{"compound": "hcp Mg", "method": "PET-OMat-S (machine-learned potential)", "B_0 [GPa]": 31, "expt.": "bulk modulus 34.1 GPa (298 K)"}
{"compound": "cubic GeIn", "space_group": "Pm-3m", "method": "PBEsol", "mean atomic volume [Å³ per atom]": 21.8}
{"compound": "α-Ga2O3", "method": "GLLB-SC", "theoretical lowest direct band-gap energy E_dir [eV]": 5.054, "expt.": "smallest direct gap 5.3 eV (α (corundum))"}
{"compound": "BaPb2As2", "space_group": "P-3m1", "method": "PET-OMAD-S (machine-learned potential)", "ΔE_f [eV/atom]": -0.41}
{"compound": "zinc oxide ZnO", "system": "-1.5% biaxial strain parallel to (0001)", "method": "PBE", "theoretical lowest direct band-gap energy E_dir [eV]": 0.780, "expt.": "unstrained ZnO (wurtzite, P63mc): band gap 3.2 eV"}
{"compound": "MgZnO2", "space_group": "P3m1", "system": "+2% biaxial strain in the (0001) plane", "method": "PBEsol", "mean atomic volume [Å³ per atom]": 12.0}
{"compound": "Ru2GeSi", "space_group": "Fm-3m", "method": "PBEsol", "remark": "without LO-TO splitting", "highest phonon wavenumber at q = 0 (without LO–TO splitting) [1/cm]": 277}
{"compound": "cubic Y-Zn-Hg compound Y2ZnHg", "space_group": "Fm-3m", "method": "PET-OMAD-S (machine-learned potential)", "B_0 [GPa]": 65}
{"compound": "tetragonal magnesium lead germanide Mg4PbGe", "space_group": "P4/mmm", "method": "PET-OMAD-S (machine-learned potential)", "isotropic aggregate V_S [km s⁻¹]": 2.616, "Debye temperature (elastic) [K]": 298.9}
{"compound": "SbBN2", "space_group": "P-4m2", "method": "SCAN", "electronic DOS in a window of about ±0.2 eV centered on the Fermi energy [states/eV per atom]": 0.523, "mean magnitude of the group velocity on the Fermi surface [10⁵ m/s]": 4.314}
{"compound": "rock-salt HfC", "space_group": "Fm-3m", "system": "at 16 GPa", "method": "PBE+SOC", "theoretical E_g [eV]": 0.00}
{"compound": "AgAl", "space_group": "P3m1", "method": "r²SCAN", "electrical resistivity at 300 K [uOhm cm]": 8.9}
{"compound": "rock-salt ScS", "space_group": "Fm-3m", "method": "PW91", "electronic DOS in a window of about ±0.2 eV centered on the Fermi energy [states/eV per atom]": 0.543, "mean magnitude of the group velocity on the Fermi surface [10⁵ m/s]": 7.114, "polarization-averaged intraband plasma energy [eV]": 6.503, "orientation-averaged ρλ product [10⁻¹⁶ Ω m²]": 8.746}
{"compound": "diamond cubic Sn", "system": "1.5 GPa", "method": "PBE", "mean atomic volume [Å³ per atom]": 35.4, "expt.": "Sn (Fd-3m) at ambient pressure: volume 34.19 Å³/atom (diffraction)"}
{"compound": "rhombohedral potassium yttrium sulfide KYS2", "space_group": "R-3m", "method": "PBEsol", "mean atomic volume [Å³ per atom]": 25.0, "expt.": "volume 25.54 Å³/atom (293 K, diffraction)"}
{"compound": "B3 AlP", "method": "PBEsol", "B_0 [GPa]": 87, "expt.": "bulk modulus 95 GPa"}
{"compound": "tetragonal C2SiTi", "space_group": "P-4m2", "system": "-1% biaxial strain parallel to (110)", "method": "PBEsol", "theoretical lowest direct band-gap energy E_dir [eV]": 0.187}
{"compound": "hexagonal CN2Nb2Ta", "space_group": "P-6m2", "method": "r²SCAN", "remark": "doubtful", "c-axis unscreened plasma energy [eV]": 1.578}
{"compound": "tetragonal barium silver sulfide BaAg2S2", "space_group": "I4/mmm", "method": "PBE", "hole eff. mass (directional harmonic avg.) [mₑ]": 0.937}
{"compound": "Lu3TiH8", "space_group": "Pm-3m", "method": "PBEsol", "mean atomic volume [Å³ per atom]": 9.3}
{"compound": "C", "space_group": "Fd-3m", "system": "-2% biaxial strain in the (001) plane", "method": "PBE", "CBM effective mass [mₑ]": 0.41, "expt.": "unstrained C (diamond, Fd-3m): electron mass 0.386 m_e (single crystal, conductivity, time-resolved cyclotron resonance)"}
{"compound": "tetragonal cadmium arsenide CdAs2", "space_group": "I4122", "method": "PBE+D3", "mean atomic volume [Å³ per atom]": 25.4}
{"compound": "cubic strontium telluride SrTe", "space_group": "Fm-3m", "system": "in the BaTe lattice", "method": "GW (G0W0@PBE)", "theoretical E_g [eV]": 3.12, "expt.": "unstrained SrTe (Fm-3m): smallest direct gap 3.6 eV (optical spectroscopy)"}
{"compound": "wurtzite InN", "space_group": "P63mc", "system": "+1.5% biaxial strain in the (0001) plane", "method": "PBEsol on HSE06 bands with spin–orbit coupling", "electron mobility (directional average, 300 K) [cm²/Vs]": 5089, "average electron mobility in the strained plane at 300 K [cm²/Vs]": 5506, "μ_e,⊥(300 K) along the strain-plane normal [cm²/Vs]": 4255, "300 K hole mobility μ_p, avg. over crystal directions [cm²/Vs]": 60.91, "average hole mobility in the strained plane at 300 K [cm²/Vs]": 46.46, "p-type carrier mobility at 300 K, perpendicular to the plane of applied strain [cm²/Vs]": 89.83, "expt.": "InN (wurtzite, P63mc): electron mobility 3200 cm²/(V s) (298 K, low doping); unstrained InN (wurtzite, P63mc): hole mobility 30 cm²/(V s) (300 K)"}
{"compound": "trigonal gallium aluminum phosphide GaAlP2", "space_group": "P3m1", "method": "PBEsol", "a-axis length [Å]": 3.847, "c-axis lattice parameter [Å]": 6.332, "mass density [g cm⁻³]": 3.246, "average nearest-neighbour interatomic distance [Å]": 2.359}
{"compound": "hexagonal Zr-Al compound ZrAl2", "space_group": "P6/mmm", "method": "r²SCAN", "mean magnitude of the group velocity on the Fermi surface [10⁵ m/s]": 6.903}
{"compound": "cubic Zr-W compound ZrW2", "space_group": "Fd-3m", "system": "-1% biaxial strain parallel to (110)", "method": "PBEsol", "electronic DOS in a window of about ±0.2 eV centered on the Fermi energy [states/eV per atom]": 0.458, "polarization-averaged intraband plasma energy [eV]": 4.764, "orientation-averaged ρλ product [10⁻¹⁶ Ω m²]": 14.14, "E_strained − E_unstrained [meV atom⁻¹]": 4.109, "mean in-plane stress σ_∥ (positive = tensile) [GPa]": -3.668}
{"compound": "FeAsS", "space_group": "P21/c", "method": "PBEsol", "Debye temperature (elastic) [K]": 611.7}
{"compound": "trigonal Y-Mg-Tl compound Y3MgTl2", "space_group": "P-3m1", "method": "LAK", "electronic DOS in a window of about ±0.4 eV centered on the Fermi energy [states/eV per atom]": 0.554}
{"compound": "rhombohedral indium gallium nitride InGaN2", "space_group": "R3m", "system": "+3% axial strain along [0001] at fixed cross-section", "method": "PBE+SOC", "remark": "doubtful: the gap is so narrow that the bands may be crossed or inverted", "theoretical lowest direct band-gap energy E_dir [eV]": 0.033, "expt.": "In0.5Ga0.5N (alloy, wurtzite, P63mc): band gap 1.75 eV (film, 295 K, optical absorption)"}
{"compound": "xenotime O4PY", "method": "HSE06", "theoretical E_g [eV]": 7.96, "expt.": "optical gap 8.55 eV (powder, 7 K, exciton peak in VUV luminescence excitation spectrum)"}
{"compound": "dolomite (C2CaMgO6)", "system": "-3% biaxial strain parallel to (0001)", "method": "PBEsol", "E_strained − E_unstrained [meV atom⁻¹]": 13.42, "mean in-plane stress σ_∥ (positive = tensile) [GPa]": -6.580}